First-principles data

With PBE, we obtain for the (100) surface of TiTaCo2Si2 (Pmn21) (7.3 Å film) a D(E) averaged from about 0.2 eV below to about 0.2 eV above EF of 1.083 states/eV per atom.

With WC, we obtain for a (001)-oriented α-MoSi2 surface (7.9 Å thick film) (remark: doubtful: it includes the strain energy of another functional's geometry) a γ_surf of 2.47 J m-2.

Calculations on Bi2Te3 (R-3m) with MACE-MPA-0+D3(BJ) (machine-learned potential) yield a volume of 33.9 Å^3/atom. Experiment gives it a volume of 33.95 Å³/atom (diffraction).

With r2SCAN, we obtain for a palladium-on-silver substitution (PdAg) in Li2AgSn (F-43m) (1/8 substitution) a D(E) averaged from about 0.4 eV below to about 0.4 eV above EF of 0.265 states/eV per atom.

With r2SCAN, we obtain for a (10-11)-oriented Li2ZrN2 surface (P-3m1) (5.0 Å thick film) an EA of 0.99 eV.

Calculations on GeSi2O6 (C222) with PBE0 yield a computed band gap of 7.31 eV.

With PBE, we obtain for a neutral antimony vacancy defect (VSb) in a sheet of BiSbS3 (pure-element reservoirs, 20-atom supercell) a defect formation enthalpy ΔHf of 3.05 eV.

With HSE06, we obtain for Cu substituting for Zn (site 5 of 5) in Mg2Zn5O7 (R3m) (1 in 15) a total spin magnetic moment of the cell of 1 μ_B and a maximum site-projected spin moment of 0.758 μ_B.